DFT-LDA predicts that LaAgO2 [R-3m, #166] has an atomic volume of 18.7 Å³/atom.

PET-OMat-S (machine-learned potential) predicts that sodium orthovanadate [I-42m, #121] has an atomic volume of 15.5 Å³/atom.

PET-OMAD-S+D3(BJ) (machine-learned potential) predicts that ZrSnS4 [P2/m] (+2% uniaxial strain along [001]) has an atomic volume of 21.1 Å³/atom.

rev-vdW-DF2 gives ZnCu2SnO4 [P4mm, #99] (at 6 GPa) an atomic volume of 12.0 Å³/atom.

PET-OMAD-S (machine-learned potential) predicts that HfNb2N3 [P-3m1] (at 2.5 GPa) has an atomic volume of 10.7 Å³/atom.

PET-OMat-S (machine-learned potential) gives InBP2 [P-4m2, #115] an atomic volume of 18.0 Å³/atom.

DFT-LDA gives ordered Cd0.5Zn0.5S [P-4m2, #115] an atomic volume of 21.0 Å³/atom.

PET-OMAD-S (machine-learned potential) gives TiCrC2 [R-3m] an atomic volume of 8.9 Å³/atom.

DFT (PBEsol) predicts that antiperovskite MnFe3N has an atomic volume of 10.6 Å³/atom.

PET-OMat-S (machine-learned potential) gives AgNiPdSn [P3m1, #156] an atomic volume of 17.4 Å³/atom.

SevenNet-0 (machine-learned potential) predicts that Ce2LaO3 [P-3m1] has an atomic volume of 16.1 Å³/atom.

PET-MAD-S 1.6 (machine-learned potential) predicts that WRuO4 [Cmmm, #65] ((010) in-plane biaxial strain of -2%) has an atomic volume of 10.5 Å³/atom.

SevenNet-l3i5 (machine-learned potential) predicts that TiInO3 [R3c, #161] has an atomic volume of 12.0 Å³/atom.

rev-vdW-DF2 predicts that Ga2NCl [Pmn21] has an atomic volume of 17.8 Å³/atom.

Measurements on NiSi (Pnma) at ambient pressure find a volume of 12.10 Å³/atom (diffraction). DFT (PBEsol) gives MnP-type nickel monosilicide (at 5 GPa) an atomic volume of 11.5 Å³/atom.

DFT (PBE) predicts that La2ScLuO6 [P3m1, #156] has an atomic volume of 14.5 Å³/atom.

GFN1-xTB (tight binding) predicts that ordered WS0.5Se1.5 [P3m1, #156] ((0001) in-plane biaxial strain of -3.6%) (remark: doubtful: it relaxed to a cell whose proportions differ from the given one's by over 8%) has an atomic volume of 17.2 Å³/atom.

In the lab, unstrained Si (Fd-3m) shows a volume of 20.02 Å³/atom (300 K, diffraction). PET-MAD-S 1.6 (machine-learned potential) gives R8 Si [R-3] (+1% biaxial strain in the (0001) plane) an atomic volume of 18.4 Å³/atom.

DFT (r2SCAN) gives B2 ScCd [Pm-3m, #221] an atomic volume of 21.8 Å³/atom.

In the lab, AuZn (Pm-3m) shows a volume of 15.58 Å³/atom (diffraction). DFT (PBE) gives B2 AuZn [Pm-3m] an atomic volume of 16.2 Å³/atom.

DFT (PBEsol) predicts that ordered Ge0.9Sn0.1 [Imm2, #44] has an atomic volume of 24.0 Å³/atom.

PBE+D3(BJ) gives 1T-hafnium diselenide [P-3m1, #164] an atomic volume of 24.2 Å³/atom.

PET-MAD-S 1.6 (machine-learned potential) predicts that W2HfSnSe8 [C2/m] has an atomic volume of 24.6 Å³/atom.

In experiments on unstrained W (Im-3m), the volume is 15.85 Å³/atom (298 K, diffraction). DFT (PBEsol) gives α-tungsten ((110) in-plane biaxial strain of -0.5%) an atomic volume of 15.6 Å³/atom.

As measured, CaS (Fm-3m) at ambient pressure has a volume of 23.03 Å³/atom (diffraction). DFT (PBEsol) gives rock-salt calcium sulfide (at 0.5 GPa) an atomic volume of 22.1 Å³/atom.

PET-OMAD-S (machine-learned potential) predicts that Au2O3I [R-3m, #166] (at 12 GPa) has an atomic volume of 14.7 Å³/atom.

DFT (PBE) predicts that Ag2TiWO6 [R3, #146] has an atomic volume of 12.0 Å³/atom.

DFT (PBEsol) predicts that PtIrGeSi [Pmn21, #31] (-1% axial strain in the [010] direction) has an atomic volume of 15.0 Å³/atom.

DFT (PBEsol) gives ordered In0.5Ga0.5Sb [C222, #21] an atomic volume of 24.8 Å³/atom.

WC gives Cu2NiAg [F-43m] an atomic volume of 12.6 Å³/atom.

MACE-MPA-0 (machine-learned potential) predicts that Ti2TaPd3Si3 [Amm2, #38] has an atomic volume of 14.9 Å³/atom.

GFN1-xTB (tight binding) gives ordered InP0.875As0.125 [R3, #146] an atomic volume of 23.8 Å³/atom.